When orthorhombic BaHfInSi2 (Cmmm) is calculated with DFT (PBE), the lattice constant a is 10.94 Å, the lattice constant b is 11.50 Å, the lattice constant c is 3.897 Å, the density is 6.594 g/cm³ and the mean distance to the nearest neighbour is 2.778 Å.
We ran B3LYP on WMo3O12 (Pm) (+2.4% biaxial strain in the (001) plane, other dimensions held) and found that its calculated band gap is 3.3 eV.
Experimentally, Al2O3 (hR10, R-3c) has a band gap of 8.7 eV (ceramic, >99% purity). When trigonal Al2O3 (P-3m1) is calculated with PBE0, the calculated smallest direct gap is 7.245 eV.
Measurements on LaHg2 (P6/mmm) find a = 4.958, c = 3.64 Å (AlB2 type). We ran DFT (PBE) on hexagonal LaHg2 (P6/mmm) and found that its lattice constant a is 5.085 Å, its lattice constant c is 3.620 Å, its density is 11.06 g/cm³, its mean distance to the nearest neighbour is 3.107 Å, its shortest distance from La to its first shell of neighbours is 3.449 Å and its longest distance from La to its first shell of neighbours is 3.620 Å.
When monoclinic Fe2Ta4S5Se5 (Cm) (↑↓↑↓ spin stacking of (001) planes) is calculated with PBE+D3(BJ), the net moment is 0.0 μB/atom.
When tetragonal RbK2FeF5 (P4/mbm) is calculated with DFT (r2SCAN), the calculated gap between filled and empty bands at the mesh's k-points, which can be wider than the band gap (0 if under 0.1 eV) is 2.17 eV.
We ran DFT (PBEsol) on tetragonal LaLuN2 (P4/mmm) and found that its density is 9.005 g/cm³, its mean distance to the nearest neighbour is 2.507 Å, its lattice constant a is 3.545 Å, its lattice constant c is 5.016 Å and its mean distance from the Lu site to its 6 nearest neighbours is 2.507 Å.
We ran HSEsol on a nanosheet of VS2 and found that its largest spin moment on one atom is 1.221 μB.
When orthorhombic TiSiO4 (Cmmm) is calculated with LDA (VWN), the hole mass (harmonic mean over directions) is 1.782 m_e.
We ran PET-OMat-S (machine-learned potential) on a sheet of CdF2 (+3.2% uniaxial strain along a shortest lattice vector) and found that its energy relative to the unstrained cell is 4.090 meV/atom and its uniaxial stress, positive in tension is 1.117 N/m.
When monoclinic BiSbSe3 (P2_1/m) is calculated with DFT-LDA (remark: doubtful: it includes the strain energy of another functional's geometry), the energy relative to the R3m order with 33% unlike pairs is -3.293 meV/atom.
We ran SevenNet-0 (machine-learned potential) on GaSb (Pa-3) and found that its volume is 27 Å³/atom.
When Mo2SSe3 (P3m1) (+1.2% uniaxial strain along [0001]) is calculated with DFT-LDA, the hole mass (harmonic mean over directions) is 1.203 m_e.
We ran DFT (r2SCAN) on tetragonal CdCoF4 (P4/mmm) and found that its net moment is 0.0 μB/atom.
When unstrained ZnPtF6 (R-3) is measured, the volume is 12.37 Å³/atom (diffraction). We ran WC on rhombohedral ZnPtF6 (R-3) (ε_[11-20] = -1%, uniaxial) and found that its volume is 12 Å³/atom.
When triclinic Na4Ti3Cr2O12 (P1) is calculated with PBE+U, the largest spin moment on one atom is 2.250 μB.
In experiments on unstrained TiO2 (anatase, I41/amd), the hole mass is 0.8 m_e (298 K). When TiO2(B) (C2/m) (+1.5% uniaxial strain along [010]) is calculated with DFT (PBEsol) (remark: doubtful), the hole mass (harmonic mean over directions) is 3.823 m_e.
We ran PET-MAD-S 1.6 (machine-learned potential) on cubic Mg3SbH3 (Pm-3m) and found that its energy of formation is 0.2 eV/atom.
When a nanosheet of ZrSnS2Se2 (uniaxially strained by +2% along a shortest lattice vector) is calculated with DFT (PBEsol), the energy relative to the unstrained cell is 3.098 meV/atom and the uniaxial stress, positive in tension is 1.247 N/m.
We ran DFT-LDA on tetragonal Mo2N (I4_1/amd) (uniaxial ε_[001] = +2%, ε⊥ = 0) and found that its mean distance to the nearest neighbour is 2.082 Å, its shortest distance from N to its first shell of neighbours is 2.082 Å and its longest distance from N to its first shell of neighbours is 2.096 Å.
We ran DFT (PBEsol) on hexagonal Zn4Ga2O7 (P6_3/mmc) and found that its lowest optical phonon at the zone centre (negative if imaginary) is 37.88 cm⁻¹.
We ran rev-vdW-DF2 on trigonal TaMoSe2Te2 (P3m1) (+1.2% (0001) biaxial strain) and found that its density of states within about 0.2 eV of the Fermi level is 0.521 states/eV per atom, its energy relative to the unstrained cell is 3.351 meV/atom and its mean in-plane stress, positive in tension is 1.946 GPa.
We ran DFT (PBE) on L21 MnRu2Ge (remark: not the ground state) and found that its net moment is 0.8 μB/atom.
When orthorhombic AgCd2CCl (Imma) (Cm ordering) is calculated with r²SCAN+D3(BJ)-ATM, the volume is 18 Å³/atom.